Computed values

Crystal, Symmetry, Case, measured, Functional, Remark, Result
SnSi2Ge3, P3m1, "(11-20) surface, 6.1 Å film, hydrogen-capped", -, DFT (PBEsol), -, calculated band-gap energy 1.4 eV
CsH₂AsO₄, P2₁/m, -, CsH2AsO4 (Fdd2): volume = 15.72 Å³/atom (diffraction), r2SCAN meta-GGA, -, V/N 16 Å³ per atom
magnesium zinc oxide MgZnO₂, P3m1, "Mn_Zn defect (site 3 of 3), x_Mn = 16.7%", -, DFT-LDA, -, net spin magnetisation per cell 4.94 Bohr magnetons; maximum local spin moment 4.442 Bohr magnetons
4H-SiC, -, "B_C defect (site 2 of 2), 1 in every 16 substituted", -, MACE-MPA-0 (machine-learned potential), -, substitution energy E_sub 1.7 eV
RuNi6Al7, P4/mmm, -, -, DFT (PBEsol), -, average DOS within approximately ±0.4 eV of the Fermi level 0.448 states/eV per atom
scandium tantalum niobium oxide Sc₂TaNbO₈, P2, -, -, RPBE, -, V/N 12 Å³ per atom
bismuth arsenide Bi₃As₅, R3m, "Ge_As defect (next to 3 Bi), x_Ge = 20%", -, MS2, -, calculated HOMO-LUMO energy gap ΔE_HL 0.000 eV
Cd₃S₂Se, P3m1, "(112̄0) slab, 8.5 Å thick film", -, HSE06@PBE, -, calculated band-gap energy 2.3 eV
Hf2ZrTiS8, P2/m, "neutral Hf vacancy (site 2 of 2), 24-atom cell, from the pure elements", -, vdW-DF2, doubtful: it includes the strain energy of another functional's geometry, E_f 7.7 eV
orthorhombic Bi₂Se₃, Pnma, -, volume = 28.11 Å³/atom (diffraction), PET-OMAD-S (machine-learned potential), -, V/N 27 Å³ per atom
cadmium zinc bromide CdZnBr₄, C2/m, -, -, PBE+D3(BJ), -, avg. interlayer spacing 6.238 angstrom
Zr₂HfCN₂, Cmcm, -, -, PET-MAD-S 1.6 (machine-learned potential), -, Hill shear modulus 150.4 GPa; Hill Young's modulus E_H 362.7 GPa; maximum zone-centre phonon frequency ω_max of the modelled cell 554.0 cm⁻¹; mixing enthalpy with respect to I4/mmm Zr₃CN₂ and I4/mmm Hf₃CN₂ 1.847 meV/atom